Computed values

Compound	Space group	System	measured	Method	Remark	Calculated min. direct gap [eV]
GeSb2Te4	-	two-dimensional crystal, biaxial strain ε∥ = +3%	-	HSE06 hybrid DFT	doubtful: the step to a band edge, which was taken from another method's bands, may not hold here	0.547
Ge4S2SeTe	Pm	biaxial ε∥ = +1%, (001) plane	-	GW (G0W0@PBEsol)	-	1.025
cotunnite (PbCl2)	Pnma	biaxial ε∥ = +0.75%, (010) plane	unstrained PbCl2 (orthorhombic, Pnma): band gap = 4.88 eV (298 K)	DFT-LDA	-	3.725
1T-HfS2	P-3m1	under +1.12% shear between [1-100] and [11-20]	-	HSE06 hybrid DFT	-	2.701
SnSi3Ge4	P-4m2	-	-	HSEsol	-	0.781
Ga6P5As	P3m1	-	-	HSE06 hybrid DFT	-	1.726
YInGa2Al2P6	Cm	biaxial ε∥ = -2.4%, (010) plane	-	HSE06@PBE	-	1.931
GeSiO4	Cc	-	-	revTPSS	-	4.508
ScInGa2O6	P3m1	-0.5% biaxial strain in the (0001) plane	-	DFT (PBEsol)	-	2.014
WS2	-	two-dimensional crystal, in-plane uniaxial ε = +0.5%, ⊥ shortest lattice translation	-	HSE06@PBE	-	2.458
KBiTi2O6	P4/mmm	-	K0.5Bi0.5TiO3 (alloy, P4mm): optical gap = 3.01 eV (ceramic, direct-gap Tauc plot, UV-visible Tauc plot)	HSE03	-	3.282
C2SiN4	Pm	-	-	HSE06@PBE	-	4.077
CdZnS2	P3m1	-	-	GW (G0W0@LDA)	-	2.329
AlPS4	P-42c	biaxial ε∥ = +1.6%, (001) plane	-	DFT-LDA	-	2.615
Mo2SeTe3	P3m1	-	-	GW (G0W0@PBEsol)	-	1.210
HfSiO4	Cmmm	-	-	GW (G0W0@PBE)	-	3.763
InGaAlP3	P3m1	-2% biaxial strain in the (0001) plane	-	HSE06@PBE	-	2.086
Cs2TlGaF6	Fm-3m	-	-	HSE06 hybrid DFT	-	6.419
Na2FeO3	Cmc21	+1% biaxial strain in the (001) plane	-	PBE0	doubtful: the step to a band edge, which was taken from another method's bands, may not hold here	2.927
LiGaO2	P4/mmm	-	LiGaO2 (orthorhombic, Pna21): band gap = 5.6 eV	DFT-LDA	-	1.590
tetragonal ZnF2	-	-	band gap = 7.0 eV	GW (G0W0@PBE)	-	6.977
ZrSSe	P-3m1	-	-	optB88-vdW	-	1.174
AlBNP	P-6m2	-	-	optB88-vdW	-	0.965
Lu2GaAlO6	C2/m	-	-	DFT (PBE)	-	3.719
3C-SiC	F-43m	biaxial ε∥ = +1.5%, (110) plane	unstrained SiC (3C, F-43m): smallest direct gap = 6.0 eV (298 K)	GW (G0W0@PBE)	-	5.340
GaAlO3	C2/m	at the lattice parameters of InAlO3	GaAlO3 (alloy, R-3c): band gap = 6.45 eV (film, XPS energy-loss onset)	HSE06@PBE	-	3.551
demicheleite-(Cl) (BiSCl)	-	-	band gap = 1.89 eV (SbSI type)	PBEsol+D3	-	1.641
Sn2GeSiO8	Cmmm	-	-	DFT (PBE)	-	1.099
rock-salt PbS	-	-	smallest direct gap = 0.41 eV (rocksalt, 300 K)	GW (G0W0@LDA)	-	0.680
MgZnO2	Cm	-	MgZnO2 (alloy, P63mc): band gap = 4.5 eV (film)	SCAN	-	2.321
CsCl-type RbBr	-	-	RbBr (rocksalt, Fm-3m): band gap = 7.4 eV	DFT (PBE)	-	4.069
Cu2InGaO4	Pnnm	+2% biaxial strain in the (100) plane	-	BLYP	doubtful: the gap is so narrow that the bands may be crossed or inverted	0.102